Computed values

With rev-vdW-DF2, we obtain for boron phosphide (BP) (space group Fmm2, orthorhombic) a mass density of 2.118 g/cm^3, an avg. NN distance r_NN of 1.852 angstrom, a lattice parameter along the a axis of 3.214 angstrom, a cell length b of 7.346 angstrom, a length of lattice vector c of 5.552 angstrom and a P-site bond length averaged over the 3 nearest neighbours of 1.853 angstrom. Experimentally, BP (zincblende, F-43m) has a density of 2.94 g/cm³.

Calculations on HfTi₇Si₈ (space group Cm, monoclinic) (-2.4% strain along [010], no Poisson relaxation) with r2SCAN yield an avg. NN distance r_NN of 2.457 angstrom, a shortest bond length from Si to its first coordination sphere of 2.336 angstrom and a longest center-to-vertex distance in the Si coordination polyhedron of 2.807 angstrom.

Calculations on WNbS₂Te₂ (space group P6̄m2, hexagonal) with PBE yield a DOS near E_F (about ±0.2 eV) of 0.692 states/eV per atom.

With PET-MAD-S 1.6+D3(BJ) (machine-learned potential), we obtain for Sc₄InAl₂GaN₈ (space group P2/m, monoclinic) a volume of 10.4 Å³/atom.

Calculations on MoC₂ (space group P6₂22, hexagonal) with WC yield a DOS near E_F (about ±0.2 eV) of 0.335 states/eV per atom.

With PET-OMat-S (machine-learned potential), we obtain for TaCu (space group R3̄m, rhombohedral) a ΔH_f of 0.26 eV/atom.

With PBE, we obtain for Pb₂HfTiS₆ (space group Pmm2, orthorhombic) (at 6 GPa) a hole eff. mass (directional harmonic avg.) of 0.624 m_e.

With SevenNet-l3i5 (machine-learned potential), we obtain for MgZnHf₂O₆ (space group R3, rhombohedral) an elastic stiffness c44 of 35.20 GPa, a VRH Poisson's ratio of 0.347, an aggregate compressional wave velocity V_P of 5.200 km/s, a v_t (polycrystal) of 2.518 km/s and a Debye temperature Θ_D from the average sound velocity of 369.6 K.

With B3PW91, we obtain for Ge5Si3 (space group R3m) (+0.75% uniaxial strain along [0001]) a computed electronic band gap of 1.53 eV.

Calculations on galena (lead sulphide) with r2SCAN (remark: without LO-TO splitting) yield an ω_max(Γ) of 63 cm⁻¹. When it is measured, the highest zone-centre phonon is 65.04 cm⁻¹ (300 K, zone-centre TO phonon).

With MACE-MPA-0 (machine-learned potential), we obtain for InPb₄Te₅ (space group I4/mmm, tetragonal) (uniaxial strain ε = -1% along [100]) a strain energy of 0.424 meV per atom and a σ_uniaxial (tensile > 0) of -0.394 GPa.

Calculations on Ba₆In₂NF (space group Fm3̄m, cubic) with PBEsol yield a lattice parameter along the a axis of 11.00 angstrom, a mass density of 5.423 g/cm^3, an avg. NN distance r_NN of 2.926 angstrom, a shortest bond length from Ba to its first coordination sphere of 2.664 angstrom and a longest center-to-vertex distance in the Ba coordination polyhedron of 2.836 angstrom.

Calculations on NaCl-type cerium antimonide (+1% biaxial strain parallel to (001)) with LDA yield a magnetization M of 0.55 μB/atom. When unstrained CeSb (field-aligned paramagnetic phase above the 1/3 plateau, Fm-3m) is measured, the saturation moment per atom is 1 μB (single crystal, SQUID magnetometry).

With HSE06@PBE, we obtain for Al6PAs5 (space group Pm) a computed minimum direct energy gap of 2.085 eV.

With PBEsol, we obtain for MnFeAlAs (space group P2₁, monoclinic) (uniaxial strain ε = -1% along [100]) a magnetization M of 0.77 μB/atom.

Calculations on Mg₃ZnSn₂O₈ (space group R3̄m, rhombohedral) (+1.6% strain along [0001], no Poisson relaxation) with PET-OMat-S (machine-learned potential) yield a strain energy of 2.371 meV per atom and a σ_uniaxial (tensile > 0) of 4.012 GPa.

Calculations on Sr5Bi3 (space group P63/mcm) (-0.75% uniaxial strain along [11-20]) with PBEsol yield a computed electronic band gap of 0.00 eV.

Calculations on La₂FeAlO₆ (space group Pmmm, orthorhombic) with r2SCAN+rVV10 (remark: doubtful) yield a largest atomic spin magnetic moment of 3.856 Bohr magnetons.

With PET-OMat-S (machine-learned potential), we obtain for PbSi₇ (space group Amm2, orthorhombic) (remark: without LO-TO splitting) an ω_max(Γ) of 478 cm⁻¹.

With PBE+D3, we obtain for BiSb₃Se₆ (space group R3m, rhombohedral) a ΔH_f of -0.28 eV/atom.

Calculations on scandium mononitride (ScN) (space group P6₃/mmc, hexagonal) with optB88-vdW yield an effective mass of electrons of 0.37 m_e.

Calculations on K₃Cd₂Cl₇ (space group I4/mmm, tetragonal) with PBE yield an effective mass of electrons of 0.44 m_e.

With LDA, we obtain for HfTaFe₄ (space group P6₃mc, hexagonal) (+1.5% biaxial strain parallel to (0001)) a DOS near E_F (about ±0.4 eV) of 1.273 states/eV per atom, a spin polarisation in the vicinity of the Fermi level of -10.38 % and a largest atomic spin magnetic moment of 1.457 Bohr magnetons.

With PBE0, we obtain for tantalum(V) oxide (Ta₂O₅) (space group C2/m, monoclinic) (+2% biaxial strain parallel to (100)) a computed minimum direct energy gap of 5.476 eV. Measurements on unstrained Ta2O5 (Amm2) find a band gap of 4.0 eV (powder, diffuse reflectance).

With PBEsol, we obtain for MgCr2O4 (space group Fd-3m) (-0.8% uniaxial strain along [111]) (remark: not the ground state) a magnetization M of 0.86 μB/atom.

With r2SCAN+rVV10, we obtain for GeGa2Te4 (space group R-3m) (remark: doubtful: it includes the strain energy of another functional's geometry) a ΔH_f of -0.06 eV/atom.

Calculations on CdSc₂PbO₆ (space group P6̄m2, hexagonal) with r2SCAN yield a computed electronic band gap of 0.00 eV.

Calculations on La2O2Se (space group P-3m1) (+1% biaxial strain in the (10-10) plane) with r2SCAN yield a computed minimum direct energy gap of 2.788 eV.

Calculations on Na₃RbF₄ (space group Cmmm, orthorhombic) with HSE06@PBE yield a computed electronic band gap of 7.47 eV.

Calculations on CaTaFe₄ (space group F4̄3m, cubic) (+1% biaxial strain parallel to (001)) with PBEsol yield a DOS near E_F (about ±0.2 eV) of 0.756 states/eV per atom, a spin polarisation in the vicinity of the Fermi level of 15.86 %, a largest atomic spin magnetic moment of 1.722 Bohr magnetons, a strain energy of 1.547 meV per atom and a mean biaxial stress (tension positive) of 1.935 GPa.

Calculations on RuCo₂Ni₂Si₁₀ (space group R3̄m, rhombohedral) with SevenNet-l3i5 (machine-learned potential) yield a bulk modulus B of 170 GPa.

With SevenNet-l3i5 (machine-learned potential), we obtain for TaNbC₂ (space group P4/mmm, tetragonal) (+1.5% biaxial strain parallel to (110)) a volume of 11.6 Å³/atom.